{"compound": "HfSn2O6", "space_group": "Cmmm", "method": "r2SCAN+rVV10", "formation energy from the elements [eV/atom]": -2.57}
{"compound": "trigonal Ge2ReO6", "space_group": "P-31m", "method": "r2SCANh", "highest magnetic moment on any atom [μB]": 1.53, "magnetization [T]": 0.00, "energy of the lowest non-ferromagnetic order relative to the ferromagnetic state [meV per magnetic atom]": -24}
{"compound": "monoclinic copper manganite", "space_group": "P2_1/c", "method": "r2SCAN+U", "formation energy from the elements [eV/atom]": -1.65}
{"compound": "orthorhombic Mn2CoGe", "space_group": "Imm2", "method": "r²SCAN", "highest magnetic moment on any atom [μB]": 3.50, "magnetization [T]": 0.00, "absolute value of the spin polarization at EF [%]": 0.00, "energy of the lowest non-ferromagnetic order relative to the ferromagnetic state [meV per magnetic atom]": -43.5, "lab value": "Mn2CoGe (F-43m): saturation moment per atom = 0.7475 μB (polycrystal, 5 K, SQUID)"}
{"compound": "MgTi2Se4", "space_group": "Fd-3m", "method": "r²SCAN", "formation energy from the elements [eV/atom]": -1.34}
{"compound": "tetragonal Ba10Mo10O29", "space_group": "P4/m", "method": "r²SCAN", "theoretical density [g cm⁻³]": 6.97, "energy relative to the most stable decomposition products [meV/atom]": 42, "atomisation energy per atom [eV/atom]": 5.82, "DOS at EF [per eV per atom]": 0.30}
{"compound": "monoclinic Sr5V6O18", "space_group": "C2/m", "method": "r²SCAN", "remark": "the magnetic order is undecided", "highest magnetic moment on any atom [μB]": 0.59, "magnetization [T]": 0.00, "absolute value of the spin polarization at EF [%]": 0.00, "energy of the lowest non-ferromagnetic order relative to the ferromagnetic state [meV per magnetic atom]": -3}
{"compound": "monoclinic Y4CoSi2", "space_group": "C2/m", "method": "r²SCAN", "mean atomic volume [Å3/atom]": 23.6}
{"compound": "orthorhombic K2AgO(NO3)", "space_group": "Pca2_1", "method": "r²SCAN", "theoretical E_gap [eV]": 1.00}
{"compound": "tetragonal YCrNbO6", "space_group": "P4/nmm", "method": "r2SCAN+U", "remark": "the magnetic order is undecided", "total magnetic moment per atom [μB/atom]": 0.20}
{"compound": "triclinic TiNb2O4", "space_group": "P-1", "method": "r2SCAN+U", "total magnetic moment per atom [μB/atom]": 0.10}
{"compound": "triclinic LaSc2Ge3", "space_group": "P-1", "method": "r²SCAN", "mean atomic volume [Å3/atom]": 21.9}